Calculated properties

At the r²SCAN level, MgHgSe2 in P-4m2 shows a cell volume per atom of 27.8 Å3/atom. At the r²SCAN level, Zr5Al in Cmmm, no. 65 shows a cell volume per atom of 21.8 Å3/atom. At the optB88-vdW level, iron monoboride in P-6m2, no. 187 shows a cell volume per atom of 8.3 Å3/atom. In experiments on FeB (Pnma), the volume is 8.23 Å³/atom (300 K, diffraction). According to r²SCAN, Hg2TeS in P-4m2, no. 115 has a cell volume per atom of 30.7 Å3/atom.